DFT results

Formula	Symmetry	Case	Functional	Remark	Result	observed
Al5Ga	P-6m2, #187	-	DFT-r2SCAN	-	mean atomic volume 16 Å3/atom	-
ordered Ba0.5Sr0.5Li2	Immm, #71	-	DFT-PBEsol	-	lowest Γ-point phonon frequency excluding acoustic modes (imaginary reported as negative) -66.49 cm-1	-
Ba2SeS2	Cmc21, #36	-	MS1	doubtful	me* 0.53 m0	-
HgP2	Pna21, #33	-	DFT-r2SCAN	doubtful	me* 0.24 m0	-
SnMgPbS3	Imm2, #44	-	AM05	-	lowest Γ-point phonon frequency excluding acoustic modes (imaginary reported as negative) -38.72 cm-1	-
mercury selenide	P3221, #154	uniaxial strain ε = -1.5% along [1-100]	DFT-HSE06	-	calculated bandgap 2.1 eV	unstrained HgSe (F-43m): band gap = 0.0 eV (zero-gap material)
AlCuSeTe	I212121, #24	-	DFT-PBEsol	doubtful	mean high-frequency relative permittivity 9.512; n_avg (long-wavelength limit, mean over directions) 3.084	-
beta-lead dioxide	-	uniaxially strained by +1.5% along [100], zero transverse strain	DFT-HSE06	-	calculated bandgap 0.4 eV	unstrained PbO2 (β, P42/mnm): optical gap = 1.7 eV
InNiRhMg	F-43m, #216	-	DFT-HSE06	without LO-TO splitting	highest Γ-point phonon frequency 282 cm-1	-
SnPb2S3	Immm, #71	(010)-plane biaxial strain: +0.5%	HSE12s	-	mean atomic volume 26 Å3/atom	-
ZnCd5SeS3Te2	Cm, #8	-	HISS+SOC	-	calculated minimum vertical band gap 1.576 eV	-
CdSbO2F	P21/m, #11	(100)-plane biaxial strain: -0.5%	r2SCAN+D3(BJ)	-	d_max from O to its first coordination shell 2.129 angstrom; εzz (z normal to the (100) plane) 0.645 %	-
ordered Mg0.25Cd0.75S0.5Se0.5	R-3m, #166	-	DFT-HSE06	-	calculated minimum vertical band gap 1.193 eV	-
FrRb3Se2	P-4m2	-	DFT-HSE06	-	calculated bandgap 2.3 eV	-
Mg3HgS2Te2	P3m1	-	PET-OMat-S (machine-learned potential)	-	elastic stiffness constant C44 12.46 GPa; Poisson's ratio νH in the Hill approximation 0.344; longitudinal wave speed cL in a polycrystal 3.724 km/s; transverse acoustic velocity vT in polycrystalline form 1.816 km/s; ΘD (elastic) 197.6 K	-
La3Cs3Te5S	Cm, #8	-	vdW-DF	doubtful	me* 0.77 m0	-
In4Pt5Pd3	P-1, #2	-	DFT-PBEsol	-	E_form -0.5 eV/atom	-
ReBa2KO6	Fm-3m, #225	-	DFT-r2SCAN	-	me* 0.91 m0	-
Cu3Au-type Pt3Cr	-	(110)-plane biaxial strain: +2.25%	DFT-r2SCAN	-	mean atomic volume 15 Å3/atom	unstrained Pt3Cr (Pm-3m): volume = 14.52 Å³/atom (diffraction)
HgAg2GeTe4	I-42m, #121	(100)-plane biaxial strain: +1.5%	rev-vdW-DF2	-	calculated bandgap 0.0 eV	-
PtS	P42/m	-3% uniaxial strain along [110]	GFN1-xTB (tight binding)	-	lowest Γ-point phonon frequency excluding acoustic modes (imaginary reported as negative) 58.22 cm-1	-
Zn2BeSTeSe	C2, #5	-	DFT-HSE06	doubtful: it includes the strain energy of another functional's geometry	alloy formation enthalpy from the Imm2 parent compounds BeZn2SSe2 and BeZn2STe2 8.991 meV/atom	-
RuW5N6	P-6m2, #187	-	MACE-MPA-0 (machine-learned potential)	without LO-TO splitting	highest Γ-point phonon frequency 571 cm-1	-
Sc2TeS	R3m	-1% biaxial strain in the (11-20) plane	DFT-r2SCAN	-	mean atomic volume 21 Å3/atom	-